First-principles data

Q: What does GGA-PBEsol give for Cu3Ni [Pm-3m]?
A: The volume is 11 Å3/atom.

Task: estimate the PET-OMat-S (machine-learned potential) result for ordered InP₀.₅Sb₀.₅ [R3m].
Answer: volume 31 Å3/atom

Task: estimate the optB88-vdW result for SnCdSb₂ [I4̄2d].
Answer: volume 37 Å3/atom

Q: What does LDA give for ordered AlAs₀.₇₅Sb₀.₂₅ [Cm] (+4.5% biaxial strain in the (010) plane)?
A: The volume is 25 Å3/atom.

Q: What does CHGNet 0.3.0 (machine-learned potential) give for ordered Cd₂P₃I₀.₅Cl₀.₅ [C2] (+0.8% biaxial strain in the (010) plane)?
A: The volume is 24 Å3/atom.

Task: estimate the GGA-PBEsol result for AgNb [Pm3̄m].
Answer: volume 17 Å3/atom

Task: estimate the GGA-PBEsol result for SeMoO₆ [P4/mmm] (at 7.5 GPa).
Answer: volume 12 Å3/atom

Task: estimate the LDA result for AlTi₃N [Pm3̄m] (+3% uniaxial strain along [110]).
Answer: volume 13 Å3/atom

Task: estimate the MACE-MPA-0 (machine-learned potential) result for titanium digermanide (TiGe₂) [I4/mmm].
Answer: volume 17 Å3/atom
In the lab, TiGe2 (Fddd) shows a volume of 15.97 Å³/atom (diffraction).

Task: estimate the BLYP result for Pd₂PtFe [Fm3̄m].
Answer: volume 16 Å3/atom

Q: What does CHGNet 0.3.0 (machine-learned potential) give for Ge₂SiC [R3m] (at 12 GPa)?
A: The volume is 14 Å3/atom.

Task: estimate the GGA-PBEsol result for NbZrPb₂O₆ [P4/mmm] (+1% biaxial strain in the (001) plane).
Answer: volume 14 Å3/atom

Task: estimate the MACE-MPA-0 (machine-learned potential) result for NiPd₂PtSi₄ [P4mm].
Answer: volume 14 Å3/atom

Q: What does GFN1-xTB (tight binding) give for B₄N₃P [P6̄m2] (remark: doubtful: it relaxed to a cell whose proportions differ from the given one's by over 8%)?
A: The volume is 10 Å3/atom.

Task: estimate the PET-OMat-S+D3(BJ) (machine-learned potential) result for ordered Sb₂S₀.₅Te₂.₅ [Pm] (+1.5% uniaxial strain along [001]).
Answer: volume 31 Å3/atom

Task: estimate the PET-OMAD-S (machine-learned potential) result for Al₆AgAuLa₂ [P4mm] (+1% uniaxial strain along [010]).
Answer: volume 20 Å3/atom

Task: estimate the r²SCAN result for AgCuCs₆O₂ [P6̄m2] (-1% biaxial strain in the (0001) plane).
Answer: volume 39 Å3/atom

Task: estimate the PET-MAD-S 1.6 (machine-learned potential) result for Sn₃Hf₃N₈ [R3̄m] (-1% biaxial strain in the (11-20) plane).
Answer: volume 13 Å3/atom

Task: estimate the PET-OMat-S (machine-learned potential) result for Al₂Cu₂Ag₂Au₃ [P3m1] (at 1.5 GPa).
Answer: volume 16 Å3/atom

Task: estimate the PET-MAD-S 1.6 (machine-learned potential) result for InZnGaO₄ [R3m].
Answer: volume 12 Å3/atom

Task: estimate the GGA-PBEsol result for TiSiC₂ [P3m1] (+1% uniaxial strain along [0001]).
Answer: volume 12 Å3/atom

Task: estimate the PET-OMAD-S (machine-learned potential) result for Mo₂Hf₄CN₅ [P3̄m1].
Answer: volume 11 Å3/atom

Task: estimate the MACE-MPA-0 (machine-learned potential) result for ordered Cd₀.₅Zn₀.₅S [P3m1] (+3% biaxial strain in the (10-10) plane).
Answer: volume 24 Å3/atom

Task: estimate the PET-MAD-S 1.6 (machine-learned potential) result for MoVTi₂N₄ [Cm] (+1.2% biaxial strain in the (010) plane).
Answer: volume 10 Å3/atom